AlN2Y [P3m1] by PBE0 -> calculated energy band gap 3.68 eV
CdCl2-type NiCl2 [R-3m], -3% biaxial strain in the (0001) plane by B3LYP -> calculated energy band gap 3.74 eV [measured: unstrained NiCl2 (R-3m): band gap 4.7 eV (single crystal, 100 K, photoconductivity)]
B2CS [R3m], -1.2% biaxial strain in the (11-20) plane by GLLB-SC -> calculated energy band gap 1.63 eV
δ2-molybdenum mononitride, -1.6% biaxial strain in the (11-20) plane by DFT (PBE) -> calculated energy band gap 0.00 eV [measured: unstrained MoN (P63mc): band gap 0 eV (a metal, no gap)]
GeN4SiZn2 [Pc], +2% uniaxial strain along [001] by HSE06@PBE -> calculated energy band gap 4.08 eV
HfTaSe4, sheet by DFT-LDA -> calculated energy band gap 0.00 eV
PbTe3Tl4 [I4/mcm], +2.25% biaxial strain in the (001) plane by r2SCAN meta-GGA -> calculated energy band gap 0.72 eV [measured: unstrained PbTe3Tl4 (tetragonal, I4/mcm): band gap 0.19 eV (single crystal, ellipsometry / UV-vis diffuse reflectance)]
Cu2InO4Sc [C2/m] by B3LYP -> calculated energy band gap 3.08 eV
HfTiCSi [Pmn21], +1.2% biaxial strain in the (001) plane by DFT (PBEsol) -> calculated energy band gap 0.00 eV
CaSrTi2O6 [Pmm2], +1.5% uniaxial strain along [100] by r2SCAN meta-GGA -> calculated energy band gap 2.39 eV
tin monoxide, ultrathin sheet by DFT-LDA -> calculated energy band gap 2.90 eV
SSnTe, ultrathin sheet, on the lattice of WSTe by DFT (PBE) -> calculated energy band gap 0.00 eV
C2CrTa [P4/mmm] by DFT (PBE) -> calculated energy band gap 0.00 eV
lithium zinc thiophosphate [I-4] by HSE06 hybrid DFT -> calculated energy band gap 3.79 eV [measured: optical gap 3.38 eV (at an unstated temperature)]
NbPtSSe3 [P3m1] by RPBE -> calculated energy band gap 0.00 eV
Ni3RuSi4 [Pm], +1% biaxial strain in the (001) plane, other dimensions held by DFT-LDA -> calculated energy band gap 0.00 eV
TiGeSi2N4O2 [P1], -1% uniaxial strain along [010] by DFT-LDA -> calculated energy band gap 2.40 eV
Al2AsP [R3m] by HSE06@PBE -> calculated energy band gap 2.08 eV
B2MgO6Zr [R-3] by HSE06@PBE -> calculated energy band gap 6.37 eV
NbW3Te8 [P-6m2] by DFT (PBEsol) -> calculated energy band gap 0.00 eV
CGePbSn [P3m1] by AM05 -> calculated energy band gap 0.00 eV
F8GePb2Sn [P4mm], on the lattice of Ca2SnGeF8 by vdW-DF -> calculated energy band gap 3.50 eV
type-VIII clathrate silicon by PBE0@PBE -> calculated energy band gap 2.50 eV [measured: Si (diamond structure, Fd-3m): band gap 1.1 eV (0 K)]
MoTaW6 [P2/m] by DFT (PBEsol) -> calculated energy band gap 0.00 eV
HfO8Ti2W [C222] by DFT-LDA -> calculated energy band gap 0.00 eV
InO3Sc [P3m1], +2.4% biaxial strain in the (11-20) plane by HSE06 hybrid DFT -> calculated energy band gap 3.44 eV
wurtzstannite silver zinc tin sulfide by DFT (PBE) -> calculated energy band gap 0.44 eV
GaInN2 [P-4m2], +1% uniaxial strain along [100] by HSE06@PBE -> calculated energy band gap 1.11 eV [measured: In0.5Ga0.5N (alloy, wurtzite, P63mc): band gap 1.75 eV (film, 295 K, optical absorption)]
N3NbVZr [Fmm2] by HSE06 hybrid DFT -> calculated energy band gap 0.00 eV
Co3Cu [P4/mmm] by DFT (PBE) -> calculated energy band gap 0.00 eV
L12 FePt3 [Pm-3m] by revPBE (remark: not the ground state) -> calculated energy band gap 0.00 eV
MoS2Se2W [P-6m2], -1.5% biaxial strain in the (0001) plane by GW (G₀W₀@PBE) -> calculated energy band gap 1.28 eV [measured: MoS2Se2W (alloy, P63/mmc): optical gap 1.74 eV (nanostructure, UV-Vis absorbance)]